First-principles data

1. Pb2Cd2SnSe5 [C2/m]: HSE06 formation enthalpy -0.55 eV atom⁻¹
2. tetragonal Rh5GaAs [#123]: PET-OMat-S (machine-learned potential) (remark: without LO-TO splitting) highest phonon wavenumber at q = 0 (without LO–TO splitting) 254 cm-1
3. orthorhombic Cs3NbSe2Te2 [#42]: r2SCAN hole conductivity effective mass (directional harmonic mean) 1.401 mₑ
4. tetragonal Cs2AgPbBr5Cl [#107]: LDA mean density of states in a window of roughly ±0.2 eV centred on EF 0.128 states/eV per atom
5. monoclinic ZnCdHg4S2Se4 [#8], +1.5% isotropic strain within the (100) plane: revPBE0 theoretical bandgap energy 1.22 eV
6. trigonal Sc2AuGa3 [#156]: r2SCAN mean density of states in a window of roughly ±0.2 eV centred on EF 0.228 states/eV per atom
7. B2 MoW [Pm-3m]: PET-OMat-S (machine-learned potential) (remark: without LO-TO splitting) highest phonon wavenumber at q = 0 (without LO–TO splitting) 176 cm-1
8. orthorhombic MgHg2Zn3Te6 [#25], at a pressure of 4 GPa: r2SCAN hole conductivity effective mass (directional harmonic mean) 0.237 mₑ
9. monoclinic Sn2H2Cl4 [#14], at a pressure of 2 GPa: r²SCAN+rVV10 a-axis length 7.357 Å, lattice parameter b 5.927 Å, c-axis lattice parameter 8.272 Å, ρ_calc 3.673 g/cm^3, average distance from each atom to its closest neighbor 2.018 Å, d_min(H–first shell) 1.692 Å
10. wurtzite mercury sulfide: AM05 K0 58 GPa; vs experimental value: HgS (cinnabar, P3121): bulk modulus = 19.4 GPa (powder, compressibility data)
11. tetragonal Gd4BiSbC4 [#123]: r2SCAN (remark: without LO-TO splitting) highest phonon wavenumber at q = 0 (without LO–TO splitting) 535 cm-1
12. rhombohedral MgInAsSe [#160]: r2SCAN electron effective mass 0.08 mₑ
13. tetragonal Mg5Hf3 [#139]: SOGGA11 mean density of states in a window of roughly ±0.2 eV centred on EF 0.990 states/eV per atom
14. tetragonal Mn3PdNi4 [#139]: SevenNet-0 (machine-learned potential) (remark: doubtful: it relaxed to a cell whose proportions differ from the given one's by over 8%) K0 148 GPa
15. triclinic InGa3PAs2Sb [#1]: HSE12s theoretical bandgap energy 0.98 eV
16. monoclinic CuAgO3 [#5]: PBEsol+DMFT largest paramagnetic-state d-shell local moment at long times 0.025 μB, largest unscreened (instantaneous) d-shell local moment 0.830 μB
17. trigonal PtCo4Pd [#156]: r2SCAN net magnetic moment μ 1.34 μB/atom
18. ScSnO [P4/nmm]: MACE-MPA-0 (machine-learned potential) K0 59 GPa
19. trigonal ordered In0.5Ga0.5S [#156]: HSEsol theoretical bandgap energy 1.94 eV
20. V2ZrTaW4Si4 [Amm2]: PET-MAD-S 1.6 (machine-learned potential) lowest q = 0 optical phonon frequency ν_opt (minus sign if imaginary) 87.31 cm-1
21. tetragonal potassium hexafluorotantalate [#132]: PBEsol C11 28.09 GPa, C12 16.17 GPa, C13 12.50 GPa, C33 24.12 GPa, C44 -0.06 GPa
22. LaIrH6 [R-3m]: r2SCAN C33 121.5 GPa, C44 39.36 GPa, highest phonon frequency at q = 0 for the cell used in the calculation 2158 cm-1, polycrystalline Poisson's ratio ν (Hill average) 0.241, polycrystalline longitudinal sound velocity 4.260 km s⁻¹, polycrystalline transverse sound velocity 2.490 km s⁻¹
23. tetragonal FeGa4 [#123]: r2SCAN (remark: doubtful) highest phonon frequency at q = 0 for the cell used in the calculation 253.4 cm-1
24. orthorhombic Pd3S [#63], +3% [100] uniaxial strain, lateral dimensions fixed: HISS theoretical bandgap energy 0.00 eV
25. trigonal ScHfTaO6 [#163], -2.25% biaxial strain in (0001), no Poisson relaxation: r2SCAN energy difference ΔE with respect to the unstrained lattice 22.33 meV/atom, ⟨σ∥⟩ (tension positive) -13.31 GPa
26. hexagonal TiZnAl [#194], uniaxially strained by +2% along [1-100]: MACE-MPA-0 (machine-learned potential) energy difference ΔE with respect to the unstrained lattice 3.900 meV/atom, uniaxial tensile stress (negative in compression) 3.920 GPa
27. orthorhombic Zn4InPbSi2As8 [#38], uniaxially strained by +2% along [010]: SevenNet-l3i5 (machine-learned potential) volume per atom 24.7 Å³/atom
28. cubic K2NaUI6 [#225]: PBEsol lowest q = 0 optical phonon frequency ν_opt (minus sign if imaginary) -45.55 cm-1
29. tetragonal Nb2MoIr [#123]: r2SCAN mean density of states in a window of roughly ±0.2 eV centred on EF 0.709 states/eV per atom, average electron speed at the Fermi level 4.270 10⁵ m/s
30. rhombohedral Mg3HgZnS5 [#160]: PBEsol volume per atom 22.4 Å³/atom
31. monoclinic Al5BNP3As2 [#6], -1% isotropic strain within the (100) plane: PBEsol energy difference ΔE with respect to the unstrained lattice 2.085 meV/atom, ⟨σ∥⟩ (tension positive) -1.874 GPa
32. triclinic C16H11N3 [#2]: HSE06+D3 a-axis length 8.471 Å, lattice parameter b 8.759 Å, c-axis lattice parameter 8.919 Å, ρ_calc 1.386 g/cm^3, average distance from each atom to its closest neighbor 1.159 Å, d_min(H–first shell) 1.078 Å